First-principles data

| crystal | symmetry | system | theory | average volume per atom [Å3/atom] | experiment |
|---|---|---|---|---|---|
| LaPt2Au | P4/mmm | - | PET-OMAD-S (machine-learned potential) | 19.3 | - |
| Cs3La3S3Te2Se | Cm | - | PBEsol+D3(BJ) | 33.7 | - |
| CoNiCu4 | P2/m | - | r2SCAN | 11.2 | - |
| BaCaTe2 | P4/mmm | - | PET-OMAD-S+D3(BJ) (machine-learned potential) | 35.6 | - |
| AcAg2BS4 | I222 | uniaxial strain ∥ [100]: -3.6% | PBEsol | 19.2 | - |
| Nb2AuC | R-3m | +1.5% biaxial strain in the (10-10) plane | LDA | 14.7 | - |
| YPd2Zn | Fm-3m | - | r2SCAN | 17.7 | - |
| Li5AuO4 | C2/m | - | r2SCAN | 10.1 | - |
| MgZnO2 | P-4m2 | - | r2SCAN-L | 11.9 | - |
| ZrSiC2 | P63mc | - | PBEsol | 13.2 | - |
| V5Pd | Cmmm | at 3 gigapascals | rev-vdW-DF2 | 13.2 | - |
| L12 PdCu3 | Pm-3m | at 3 GPa | PBEsol | 12.0 | PdCu3 (Pm-3m) at ambient pressure: volume 12.56 Å³/atom (diffraction) |